Simulation summary

Na3Ag3O2I2 in P-4m2, #115, (001) biaxial strain, ε = +2%; PBE0; calculated band gap Eg: 2.42 eV
rock-salt YBi in Fm-3m, #225; TPSS; calculated band gap Eg: 0.00 eV; vs experiment: band gap = 0 eV (metallic, no gap)
LiIrAl2 in Fm-3m, #225; WC; calculated band gap Eg: 0.00 eV
CsCl-type LuAu, (111) biaxial strain, ε = -3%; PBE; calculated band gap Eg: 0.00 eV; vs experiment: unstrained LuAu (CsCl type, Pm-3m): band gap = 0 eV (a metal, no gap)